Ru5Cu3 in Im-3m, at 4 GPa by GGA-PBEsol -> calculated band gap 0.0 eV
chromium niobate in I-4m2, +3% biaxial strain in the (001) plane, other dimensions held by revTPSS -> magnetic moment 0.5 μB per atom
Cs2AgYCl6 in Fm-3m, +1% biaxial strain in the (001) plane by GGA-PBEsol -> volume 30 Å³ per atom
W3VS7Se in P3m1, +2.4% biaxial strain in the (0001) plane by PBE+D3(BJ) -> strain normal to the (0001) plane -0.739 %
Li2Pd2PtSN8 in C2/m, +1.5% shear strain between [010] and [001] by PET-OMat-S (machine-learned potential) -> energy relative to the unstrained cell 0.301 meV/atom, shear stress 0.521 GPa
NiAs-type barium oxide in P63/mmc, -0.5% biaxial strain in the (0001) plane by rigid-ion Morse (force field) -> energy relative to the unstrained cell 0.337 meV/atom, mean in-plane stress, positive in tension -0.522 GPa
RbHgF3 in Pm-3m, +2% biaxial strain in the (001) plane by CHGNet 0.3.0 (machine-learned potential) -> volume 20 Å³ per atom; vs experiment: unstrained RbHgF3 (Pm-3m): volume 17.86 Å³/atom (diffraction)
Co3Pt3Ni2 in Pmm2 by PET-OMat-S (machine-learned potential) -> shear modulus (Hill average) 87.71 GPa, Young's modulus (Hill average) 224.1 GPa, Poisson's ratio (Hill average) 0.277, longitudinal speed of sound in a polycrystal 4.465 km/s, transverse speed of sound in a polycrystal 2.478 km/s, elastic Debye temperature 351.5 K